In2GaAlO6 [Cm]
functional: HSE06@PBE
computed minimum direct band gap: 3.287 eV

LaIn₂N₃ [No. 164]
functional: r²SCAN
computed minimum direct band gap: 1.313 eV

InGaSe₂ [No. 187], under biaxial strain of +1.6% in the (0001) plane
functional: LDA+SOC
remark: doubtful: the gap is so narrow that the bands may be crossed or inverted
computed minimum direct band gap: 0.063 eV

Cs2AlGaS4 [C2]
functional: GW (G0W0 from PBEsol)
computed minimum direct band gap: 4.975 eV

GeSiO₄ [No. 4], strained +0.75% in shear between [001] and [010]
functional: HSE06@PBE
computed minimum direct band gap: 5.911 eV

ZnIn2Se4 [I-4], -1% biaxial strain in the (001) plane
functional: HSE06+D3(BJ)
computed minimum direct band gap: 1.893 eV
experiment: unstrained ZnIn2Se4 (thiogallate, I-4): smallest direct gap = 1.82 eV (300 K, optical)

Ga₂SeS [No. 156], at 4.5 GPa
functional: rev-vdW-DF2
computed minimum direct band gap: 1.026 eV

cubic SrF2 [Fm-3m], +2.4% biaxial strain in the (110) plane
functional: GGA-PBEsol
computed minimum direct band gap: 6.747 eV

CdZnSe₂ [No. 156]
functional: GLLB-SC
computed minimum direct band gap: 1.634 eV
experiment: CdZnSe2 (alloy, F-43m): band gap = 2.1 eV (experimental value quoted from Adachi's 2009 compilation)

WMo3Te8 [Imm2], +0.75% uniaxial strain along [001]
functional: LDA
computed minimum direct band gap: 0.874 eV

InGa₇Te₃Se₅ [No. 156], strained +2.25% in shear between [112̄0] and [0001]
functional: PBE0@PBE
computed minimum direct band gap: 1.443 eV

Zr3TiO8 [Amm2], -1.5% uniaxial strain along [100], other dimensions held
functional: optB88-vdW
computed minimum direct band gap: 2.809 eV

CdBr₂, sheet
functional: HSE
computed minimum direct band gap: 4.380 eV

CaZnO₂ [No. 65]
functional: HSE
computed minimum direct band gap: 3.467 eV

Bi₂Te₂S [No. 166]
functional: HSE
computed minimum direct band gap: 0.436 eV
experiment: band gap = 0.22 eV (polycrystal, from the Seebeck coefficient against temperature)

Hf₄Sn₂SiGeO₁₆ [No. 115]
functional: GGA-PBE
computed minimum direct band gap: 3.405 eV

Tl₂BiSbTe₄ [No. 12]
functional: PBE0
computed minimum direct band gap: 0.870 eV

Sr₂HfSnO₆ [No. 87], under biaxial strain of -1.5% in the (001) plane
functional: HSE06@PBE
computed minimum direct band gap: 6.237 eV

TiSnS2Se2 [P3m1]
functional: HSE
remark: doubtful: the step to a band edge, which was taken from another method's bands, may not hold here
computed minimum direct band gap: 0.943 eV

GaAl₂PAs₂ [No. 156], at 6 GPa
functional: HSE06@PBE
computed minimum direct band gap: 2.623 eV

Ge₂SSe [No. 31], under biaxial strain of +2.4% in the (010) plane
functional: GGA-PBE
computed minimum direct band gap: 1.158 eV
experiment: unstrained Ge2SSe (alloy, Pnma): smallest direct gap = 1.38 eV (polarised absorption and photoreflectance)

Cs₃TiF₇ [No. 127]
functional: GGA-PBE
computed minimum direct band gap: 3.064 eV

RbCuO [No. 139]
functional: HSE06+D3(BJ)
computed minimum direct band gap: 2.842 eV

Bi₂O₂Se [No. 139], uniaxially strained by -0.8% along [001]
functional: PW91
computed minimum direct band gap: 1.490 eV

W₃MoSe₅Te₃ [No. 156], under biaxial strain of -1.5% in the (0001) plane
functional: PW91
computed minimum direct band gap: 0.366 eV

CdZnSeTe [No. 156]
functional: GGA-PBE
remark: doubtful: the gap is so narrow that the bands may be crossed or inverted
computed minimum direct band gap: 0.108 eV

Sn₂PtS₃Se₃ [No. 8]
functional: HSE06@PBE
computed minimum direct band gap: 1.809 eV

HfZrO₄ [No. 14]
functional: GGA-PBEsol
computed minimum direct band gap: 3.675 eV

BiIn2GaSe6 [R3]
functional: PBE0@PBE
computed minimum direct band gap: 2.099 eV

cubic SrTiO3 [Pm-3m], +2% biaxial strain in the (001) plane
functional: HSE
computed minimum direct band gap: 3.534 eV
experiment: unstrained SrTiO3 (cubic perovskite, Pm-3m): smallest direct gap = 3.75 eV

MgZnGe₂O₆ [No. 146]
functional: PW91
computed minimum direct band gap: 3.131 eV

ZrSnO₄ [No. 30]
functional: r²SCAN
computed minimum direct band gap: 3.788 eV